Simulation summary

[HSE06] SrCaPBr (P4/mmm): computed minimum vertical band gap = 0.554 eV
[r²SCAN0] BiSbSeTe2 (Cm), -2% biaxial strain in the (001) plane: computed minimum vertical band gap = 0.998 eV
[HSE06@PBE] rhombohedral ordered In0.5Ga0.5S (R3m), on the lattice of InGaSe2: computed minimum vertical band gap = 1.000 eV
[HSE06@PBE] LaLuO3 (Pnma): computed minimum vertical band gap = 7.269 eV [experimental value: optical gap = 5.6 eV (at an unstated temperature, on a single crystal)]